Calculated properties

1. ordered Sn0.6Si0.2Ge0.2 (Imma): r2SCAN meta-GGA calculated Eg 0.00 eV
2. Nb4CrN5 (001) surface (I4/m), 8.6 Å thick layer: HSE06 hybrid DFT calculated Eg 0.00 eV
3. Nb3Cr (Fm-3m), (110) surface, 9.0 Å film: DFT-LDA calculated Eg 0.00 eV
4. Rh4Cu (R-3m): HSE12s calculated Eg 0.00 eV
5. YPtP (11-20) surface (P-6m2), 8.2 Å thick layer: DFT-LDA calculated Eg 0.00 eV
6. LiO (001) surface (Pnma), 15.4 Å thick layer: HSE06 hybrid DFT calculated Eg 3.99 eV; vs experimental value: bulk LiO (P63/mmc): optical gap = 3.0 eV (powder, 295 K, UV/Vis diffuse reflectance)
7. MgPd5Al4 (P4/mmm), (110) surface, 6.4 Å film: r2SCAN+D3(BJ) calculated Eg 0.00 eV
8. ordered Ba1.5Sr0.5CuAsO (Pm): HSE06 hybrid DFT calculated Eg 1.30 eV
9. MgHfPt2Bi2 (110) surface (I-42d), 6.8 Å thick layer: r2SCAN meta-GGA calculated Eg 0.00 eV
10. VCu3O6 (Cmc21): PBEsol+DMFT calculated Eg 0.65 eV
11. ordered Ba0.5Sr1.5Zn (110) surface (C2/m), 4.3 Å thick layer: HSEsol calculated Eg 0.00 eV
12. Hf5In2, (100) thin film, thickness ≈ 13 Å, indexed as {211} in the underlying cubic cell, Zr substituted for the outermost Hf: HSE06 hybrid DFT calculated Eg 0.00 eV
13. Y3AgCu2 (P4/mmm): DFT-LDA calculated Eg 0.00 eV
14. Sc3CuZnCd2Si2 (Amm2): GGA-PBEsol calculated Eg 0.00 eV
15. CoMoAs2 (P63/mmc): HSE06 hybrid DFT calculated Eg 0.00 eV
16. Ag7Cu3 (110) surface (P4/mmm), 6.0 Å thick layer: optB88-vdW calculated Eg 0.00 eV
17. Ba2Zr3O8 (110) surface (C2/m), 17.2 Å thick layer: HSE06 hybrid DFT calculated Eg 4.99 eV
18. MgSc5N6 (C2/m): r2SCAN-L calculated Eg 0.00 eV
19. InMnI3 (001) surface (C2/m), 10.6 Å thick layer: r2SCAN meta-GGA (remark: not the ground state) calculated Eg 2.23 eV
20. MoRu3Al2 (101) surface (P4/mmm), 8.5 Å thick layer: HISS calculated Eg 0.00 eV
21. Hf2RuGe2 (100) surface (P4/mbm), 12.8 Å thick layer: HSE06 hybrid DFT calculated Eg 0.00 eV
22. Sc4AgZn (110) surface (P4/mmm), 4.6 Å thick layer: HSE06 hybrid DFT calculated Eg 0.00 eV
23. Ca2MgO3 (P-3m1): sX-LDA calculated Eg 5.58 eV
24. LaTl2BiSe4 (P2/m): PBEsol0 calculated Eg 1.58 eV
25. HgZn2S3 (11-20) surface (R3m), 7.8 Å thick layer: HSE06 hybrid DFT calculated Eg 2.72 eV
26. LiLa2O3H (Immm), (010) surface, 7.5 Å film: N12-SX calculated Eg 3.79 eV
27. IrAsSe (P213): HSE06 hybrid DFT calculated Eg 2.19 eV
28. HfAgZn, (11-20) film, about 9 Å thick, with In for the outermost Ag: HSE06 hybrid DFT calculated Eg 0.00 eV
29. Li2PbF6 (P-31m), (11-20) surface, 10.1 Å film: HSE06 hybrid DFT calculated Eg 2.20 eV
30. YCoAl2, (001) film, about 14 Å thick, with Ge for the outermost Al: HSE06 hybrid DFT calculated Eg 0.00 eV
31. RuNiGeSi (100) surface (P21), 13.9 Å thick layer: r2SCAN meta-GGA calculated Eg 0.00 eV
32. PdN2O6 (P21/c), 2D slab, 1 ML: HSE06 hybrid DFT calculated Eg 3.65 eV